First-principles data

Formula  Symmetry  Functional  Volume [Å³ per atom]  measured
CuAuIn  Imma  r2SCAN  19.1  -
tetragonal Cu₄Ni  No. 87  EAM (force field)  11.7  -
monoclinic Sc₂BiS  No. 12  HISS+SOC  21.6  -
monoclinic SrMgZnCuSi₂  No. 12  PBEsol  18.6  -
tetragonal BaInP  No. 129  PBEsol  31.7  -
montroydite (mercury oxide)  -  rev-vdW-DF2  16.7  volume 16.07 Å³/atom (diffraction)
triclinic FePt₃Ni₂  No. 2  r2SCAN  13.5  -
monoclinic Hf₆Te₇Se₅  No. 6  r2SCAN+D3(BJ)  28.9  -
tetragonal W₂Mo  No. 139  PBEsol  15.6  -
trigonal NiCo₂Pd  No. 156  EAM (force field)  12.2  -
TaTiPtAl3  P63mc  PET-OMat-S (machine-learned potential)  15.7  -
PbSnO3  P4mm  MACE-MPA-0+D3(BJ) (machine-learned potential)  14.0  PbSnO3 (Fd-3m): volume 15.39 Å³/atom (diffraction)
monoclinic SrCaMoAgO₆  No. 8  PBEsol  13.1  -
rhombohedral SbP₃  No. 146  r2SCAN  23.1  -
rhombohedral FeCo₃Ni₄  No. 160  MEAM (force field)  11.1  -
Au4Si  C2221  PBEsol  17.9  -